DFT results

## frankdicksonite (BaF2), (110) in-plane biaxial strain of +1.6%
GW (G0W0 from r2SCAN) results
calculated Eg: 9.76 eV
expt.: unstrained BaF2 (Fm-3m): band gap = 10.59 eV

## SnGe2C [R3m]
HSE03 results
calculated Eg: 0.00 eV

## MgCdZn2TeSe3 [Cm], shear strain of +0.75% between the [010] and [001] directions
DD-r2SCANH results
calculated Eg: 2.63 eV

## Sc3AlC [P63/mmc]
r2SCAN+rVV10 results
calculated Eg: 0.00 eV

## Li2InGaSe4 [I-4], at 6 GPa
B3LYP results
calculated Eg: 3.37 eV

## Rb2Ag2TiSe4 [C222]
r2SCAN+D3(BJ) results
calculated Eg: 1.58 eV

## Fe5Ni [P4/mmm], uniaxially strained by -3% along [001]
r²SCAN results
remark: not the ground state
calculated Eg: 0.00 eV

## InTe [C2/m]
DD-r2SCANH+SOC results
calculated Eg: 1.47 eV
expt.: InTe (I4/mcm): band gap = 0.22 eV (polycrystal, optical absorption)

## Sr2PdGa3 [Pmm2]
HSE06 results
calculated Eg: 0.00 eV

## chalcopyrite AgGaSe2, uniaxially strained by +0.8% along [110]
DD-r2SCANH results
calculated Eg: 1.55 eV
expt.: unstrained AgGaSe2 (I-42d): band gap = 1.8 eV

## AsNS2F6 [C2/m], at 1.5 GPa
HISS results
calculated Eg: 3.48 eV

## HfPd5 [Cmmm]
rev-vdW-DF2 results
calculated Eg: 0.00 eV

## Ge11Si5 [P3m1]
HISS results
calculated Eg: 0.92 eV

## TaWMo2S8 [P3m1], on the lattice of TaWV2S8
HSE06+D3(BJ) results
calculated Eg: 0.00 eV

## Cd2HgSe3 [Cc], (001) in-plane biaxial strain of +0.75%
HSE06 results
calculated Eg: 0.88 eV

## CaAl2O4 [P21/m]
HSE06 results
calculated Eg: 6.92 eV